crystal	space group	case	functional	remark	result	observed
Ti2SiAs3	P-4m2	neutral As antisite on the Si site, pure-element reservoirs, 48-atom supercell	DFT (PBEsol)	-	formation energy E_f 0.5 eV	-
orthorhombic CuGeO3	-	-	TM	not the ground state	calculated width of the largest electronic gap close to EF 0.481 eV; calculated HOMO-LUMO gap 0.481 eV	band gap = 3.5 eV (orthorhombic chain germanate, optical absorption)